| compound | symmetry | system | observed | method | calculated E_g [eV] |
|---|---|---|---|---|---|
| Sr2CuZnO4 | P4/mmm | +2% biaxial strain in the (001) plane | - | DFT-PBEsol | 0.00 |
| WO3 | P21/c | - | WO3 (phase not stated): band gap 2.8 eV (orthorhombic) | M06-SX | 3.73 |
| intermetallic ZrIrLiAl | F-43m | in the ZrIrCuAl lattice | - | DFT (LDA) | 0.00 |
| Co3Al2Ge2 (cobalt aluminum germanide) | Immm | - | - | HLE17 | 0.00 |
| FeTe (iron telluride) | P63/mmc | - | - | r²SCAN+SOC | 0.00 |
| intermetallic LaIr2Ga2 | I4/mmm | - | - | OFR2 | 0.00 |
| BaAgSeF | P4/nmm | - | - | DFT-HSE06 | 2.27 |
| NbAu3S3Te | R3m | - | - | DFT-HSE06 | 1.43 |
| Co2AlSi (cobalt aluminum silicide) | Fm-3m | - | - | vdW-DF2 | 0.00 |
| N | C2/c | - | N2 (Pa-3): optical gap 8.5 eV (film, 6 K, VUV absorption) | HSE06+D3(BJ) | 9.55 |
| Ba3As2P4N8O6 | P-1 | - | - | r²SCANh | 5.22 |
| ordered Mg0.75Zn0.25S0.25Te0.75 | R3m | - | - | DFT-HSE06 | 2.29 |
| MgSrSeTe | R3m | - | - | v2-sregTM | 2.16 |
| V2B (vanadium boride) | I4/mcm | - | - | DFT-HSE06 | 0.00 |
| Zr4PbGe | Imma | - | - | rSCAN | 0.00 |
| PtSeSO8 | Cm | -1.6% biaxial strain parallel to (010) | - | rVV10 | 1.66 |
| AuSbSe2 | R-3m | - | - | LC-ωPBE | 4.98 |
| AsSBr | P21/m | - | AsSBr (phase not stated): band gap 2.5 eV (thermal gap from conductivity, conductivity versus temperature) | HSE03 | 1.74 |
| ordered Cu5Sn0.5Ge0.5 | C2/m | at p = 6 GPa | - | DFT-HSE06 | 0.00 |
| Zn3SSe2 | Immm | - | - | DFT-HSE06 | 0.00 |
| intermetallic MgScNi4 | F-43m | - | - | r²SCAN+rVV10 | 0.00 |
| MgCu2HfTe4 (magnesium copper hafnium telluride) | I-42m | -3% biaxial strain parallel to (001) | - | DFT-HSE06 | 1.54 |
| intermetallic NbAl2 | P6/mmm | - | - | PBEsol+DMFT | 0.00 |
| ordered PdIn0.5Ga0.5 | Cmmm | - | - | DFT-r2SCAN | 0.00 |
| Mg3STe2 | P-3m1 | biaxially strained by +2% in the (10-10) plane, cell otherwise fixed | - | DFT-PBEsol | 0.29 |
| MgZn4Se5 | I-4m2 | - | - | DFT-HSE06 | 2.60 |
| GaBa2O3Cl | P4/nmm | in the Ba2ScO3Cl lattice | - | GW (G0W0 from PBEsol) | 2.89 |
| AlGa2SbTe3 | Cm | - | - | DFT-HSE06 | 0.80 |
| ZnCdGeSe4 | I-4 | - | - | DFT-HSE06 | 2.50 |
| intermetallic Sc2ZrIn | Pmm2 | - | - | DFT-HSE06 | 0.00 |
| Ba2TeH2 | I4/mmm | - | - | DFT-PBEsol | 1.60 |
| TiNb3Ru | R3m | - | - | MS0 | 0.00 |